Calculated properties

When NiF2 (P42/mnm) is measured, the shear modulus is 45.9 GPa (rutile, 300 K, Hill average from single-crystal elastic constants, ultrasonic pulse), the Poisson's ratio is 0.331 (rutile, 300 K, Hill average from single-crystal elastic constants, ultrasonic pulse), the C11 is 145 GPa (300 K, ultrasonic pulse superposition), the C12 is 110.4 GPa (300 K, ultrasonic pulse superposition) and the C13 is 90.9 GPa (300 K, ultrasonic pulse superposition). At the BLYP level, rutile-type NiF2 shows an orientation-averaged shear modulus G of 40.6 GPa, a Young's modulus of a randomly oriented polycrystal of 107 GPa, an isotropic Poisson's ratio of 0.324, a C11 of 126 GPa, a C12 of 88.8 GPa and a C13 of 75.9 GPa.